First-principles data

When tetragonal RhNb2 (space group I4/mcm) is calculated with PET-OMat-S (machine-learned potential), the heat of formation is -0.2 eV/atom.

When monoclinic Au2AgLiNa2C6 (space group C2) is calculated with PBEsol, the heat of formation is 0.4 eV/atom.

When rhombohedral IrAgS2 (space group R-3m) is calculated with HSE06, the heat of formation is -0.3 eV/atom.

We ran PET-MAD-S 1.6 (machine-learned potential) on Cu2MgSiTe4 (space group I-4) and found that its heat of formation is -0.3 eV/atom.

We ran LDA on cubic Y3MgO (space group Pm-3m) and found that its heat of formation is -1.4 eV/atom.

We ran TM on tetragonal CuZnHf4 (space group P4/mmm) and found that its heat of formation is -0.2 eV/atom.

When tetragonal RuV5Si2 (space group P-4m2) is calculated with r²SCAN+SOC, the heat of formation is -0.6 eV/atom.

We ran r2SCAN on orthorhombic In3Co3Ir3Hf2Lu (space group Imm2) (remark: not the ground state) and found that its heat of formation is -0.5 eV/atom.

We ran r2SCAN on monoclinic HgAgPO4 (space group Pc) and found that its heat of formation is -1.4 eV/atom.

We ran RPA@r²SCAN on rhombohedral AuKH2 (space group R-3m) and found that its heat of formation is -0.2 eV/atom.

When rhombohedral Pb4BeSSe4 (space group R3m) is calculated with PET-OMat-S (machine-learned potential), the heat of formation is -0.4 eV/atom.

We ran r²SCAN+SOC on tetragonal PtPd5La4Ca2 (space group I4/mmm) (remark: doubtful: it includes the strain energy of another functional's geometry) and found that its heat of formation is -0.8 eV/atom.

We ran HSE06 on tetragonal InAuBaGe2 (space group I4mm) and found that its heat of formation is -0.4 eV/atom.

When HAlO2 (Cmc21) is measured, the formation enthalpy is -996.1 kJ/mol (calorimetry). When HAlO2 (space group Cmc21) is calculated with r²SCAN+rVV10, the heat of formation is -2.5 eV/atom.

When cubic ZnRa2SO6 (space group Fm-3m) is calculated with PBEsol, the heat of formation is -1.7 eV/atom.

When Ga2SnSi3O11 (space group P1) is calculated with PBEsol (remark: doubtful: it includes the strain energy of another functional's geometry), the heat of formation is -2.2 eV/atom.

We ran r²SCAN-L on orthorhombic Au2PtPdCa4P4 (space group Imm2) and found that its heat of formation is -1.0 eV/atom.

When SrGeTe2 (space group R-3m) is calculated with PBEsol, the heat of formation is -0.8 eV/atom.

We ran PET-OMat-S (machine-learned potential) on tetragonal Pd3Ti5 (space group P4/mmm) and found that its heat of formation is -0.5 eV/atom.

When orthorhombic Hf2ZrC2 (space group Immm) is calculated with LDA (remark: doubtful: it includes the strain energy of another functional's geometry), the heat of formation is -0.8 eV/atom.

Experimentally, AlPt (P213) has a formation enthalpy of -47.95 kcal/mol, or -1.04 eV/atom (298 K). We ran PBEsol on trigonal AlPt (space group P3m1) and found that its heat of formation is -0.6 eV/atom.

We ran PBEsol on rhombohedral Ag3K3Sb2 (space group R-3m) and found that its heat of formation is -0.3 eV/atom.

We ran rSCAN on tetragonal RuAuCaSi2 (space group I-4m2) (remark: doubtful: it includes the strain energy of another functional's geometry) and found that its heat of formation is -0.6 eV/atom.

We ran PBEsol on tetragonal ZnLiCsTe2 (space group I-4m2) and found that its heat of formation is -0.9 eV/atom.

We ran HSE06 on orthorhombic KPH2 (space group Imm2) and found that its heat of formation is -0.3 eV/atom.

When monoclinic MgBa5S6 (space group C2/m) is calculated with r²SCAN+D3(BJ)-ATM, the heat of formation is -2.3 eV/atom.

We ran r2SCAN on tetragonal MoWHfTa (space group P4mm) and found that its heat of formation is 0.0 eV/atom.

When Cu2ZnSnSe3S (space group Cm) is calculated with PET-MAD-S 1.6 (machine-learned potential), the heat of formation is -0.5 eV/atom.

We ran SevenNet-0 (machine-learned potential) on Bi4O4TeS (space group Cmmm) and found that its heat of formation is -1.0 eV/atom.

When monoclinic FeZr2Ge (space group P21/m) is calculated with AM05 (remark: doubtful: it includes the strain energy of another functional's geometry), the heat of formation is -0.6 eV/atom.

We ran PET-MAD-S 1.6 (machine-learned potential) on cubic AgPd4Sr (space group F-43m) and found that its heat of formation is -0.4 eV/atom.

We ran r²SCAN+rVV10 on trigonal K5RbP2 (space group P3m1) (remark: doubtful: it includes the strain energy of another functional's geometry) and found that its heat of formation is -0.3 eV/atom.